Computed values

MACE-MPA-0 (machine-learned potential) gives monoclinic HfPt7Si8 (Pm) (remark: without LO-TO splitting) a highest-frequency Γ mode without LO–TO splitting of 378 cm-1.
DFT (PBEsol) gives monoclinic Zn2GaAl3O8 (Cm) a shortest Zn–X distance (X in the first shell) of 1.944 Å and a longest Zn bond length in the first coordination shell of 1.954 Å.
r2SCAN+rVV10 gives orthorhombic RuPdNiSi6 (Imm2) (remark: doubtful: it includes the strain energy of another functional's geometry) a heat of formation of -0.32 eV per atom.
r2SCAN meta-GGA gives cubic zinc telluride a volume per atom of 28.2 Å^3/atom. When ZnTe (F-43m) is measured, the volume is 28.22 Å³/atom (diffraction).
r2SCAN+D3(BJ) predicts that orthorhombic Al3B5N8 (Amm2) has a CBM effective mass of 0.52 m₀.
SevenNet-l3i5 (machine-learned potential) gives orthorhombic AuCuSn8 (C222) a lowest zone-center optical phonon frequency (negative if imaginary) of 28.54 cm-1.
MS2 predicts that Rb2TeBrF6 (Fm-3m) has a DOS within ~0.2 eV of E_F of 0.388 states/eV per atom.
Tersoff (force field) predicts that 3C-silicon carbide (F-43m) (+0.5% (111) biaxial strain) has a lowest zone-center optical phonon frequency (negative if imaginary) of 975.4 cm-1.
DFT-LDA predicts that monoclinic HfSnO4 (P2_1/m) (P21/m ordering, 40% unlike pairs) has a lattice parameter along the a axis of 5.842 Å, a b of 3.422 Å, a unit-cell edge length c of 7.127 Å, a mass density of 8.985 g/cc, a nearest-neighbor distance averaged over all atoms of 2.040 Å and a β angle of the conventional unit cell of 110.5 deg.
PET-OMat-S (machine-learned potential) gives tetragonal CoPt2Ni9 (P4/mmm) a G_H of 90.05 GPa, a Young's modulus (Voigt–Reuss–Hill average) of 235.4 GPa, a second-order elastic constant C11 of 279.4 GPa, a second-order elastic constant C12 of 164.1 GPa, a second-order elastic constant C13 of 166.0 GPa and a second-order elastic constant C33 of 280.5 GPa.
SCAN predicts that tetragonal Fe2CoPd (P4/mmm) has a magnetic moment per atom of 2.03 μB per atom.
r2SCAN meta-GGA predicts that Hf3V2N5 (Immm) (on the lattice of Ti3V2N5) has a nearest-neighbor distance averaged over all atoms of 2.075 Å and a ⟨d_NN⟩ (Hf site, 6-fold coordination) of 2.104 Å.
r2SCAN+D3(BJ) gives hexagonal WMoS2Se2 (P-6m2) (+1% [1-100] uniaxial strain) a volume per atom of 19.3 Å^3/atom.
PBE+D3(BJ) predicts that Hf3V2Se10 (P-3m1) (+1.5% biaxial strain in the (0001) plane) has a spin polarization ratio near the Fermi energy of 65.64 % and a half-trace of the in-plane stress tensor (compression negative) of 1.875 GPa.
HSE06 hybrid DFT predicts that orthorhombic V6O7F5 (Amm2) (Amm2 ordering, 43% unlike pairs) has a magnetic moment per atom of 0.61 μB per atom.
DFT (PBEsol) gives monoclinic barium disulfide (C2/c) (biaxially strained by +3% in the (001) plane, cell otherwise fixed) a nearest-neighbor distance averaged over all atoms of 2.465 Å, a shortest Ba–X distance (X in the first shell) of 3.159 Å and a longest Ba bond length in the first coordination shell of 3.269 Å.
EAM (force field) predicts that rhombohedral NiAg (R-3m) (+1.5% [0001] uniaxial strain) has a lowest zone-center optical phonon frequency (negative if imaginary) of 88.09 cm-1.
DFT-LDA predicts that hexagonal HfCoGa (P-62m) (-4.5% (10-10) biaxial strain) has a DOS within ~0.2 eV of E_F of 0.683 states/eV per atom.
rigid-ion Morse (force field) gives monoclinic ordered Mg0.125Zn0.875O (Cm) (+2% [100] uniaxial strain) an energy relative to the unstrained structure of 1.431 meV/atom and a σ (uniaxial, tension positive) of 2.049 GPa.
r2SCAN meta-GGA predicts that tetragonal SrPbTi2O6 (P4/mmm) (+1% (001) biaxial strain) has a lattice parameter along the a axis of 3.965 Å, a unit-cell edge length c of 7.804 Å, a mass density of 6.586 g/cc, a nearest-neighbor distance averaged over all atoms of 2.127 Å, a shortest Pb–X distance (X in the first shell) of 2.804 Å and a longest Pb bond length in the first coordination shell of 2.806 Å.
PET-OMat-S (machine-learned potential) predicts that monoclinic H4MnO2Cl2 (C2/m) (remark: doubtful: it relaxed to a cell whose proportions differ from the given one's by over 8%) has a volume per atom of 14.8 Å^3/atom. In the lab, H4MnO2Cl2 (C2/m) shows a volume of 13.22 Å³/atom (diffraction).
DFT-LDA predicts that a two-dimensional crystal of ordered PtSe0.5Te0.5 has a lowest zone-center optical phonon frequency (negative if imaginary) of 101.2 cm-1.
WC gives orthorhombic Mg2Cu (Fddd) a theoretical bandgap energy of 0.00 eV. As measured, it has a band gap of 0 eV (metallic, no gap).
PBE+D3(BJ) predicts that WMo2ReS8 (Pmm2) (+1.5% uniaxial strain along [001]) has a DOS within ~0.4 eV of E_F of 0.234 states/eV per atom, an energy relative to the unstrained structure of 2.111 meV/atom and a σ (uniaxial, tension positive) of 2.672 GPa.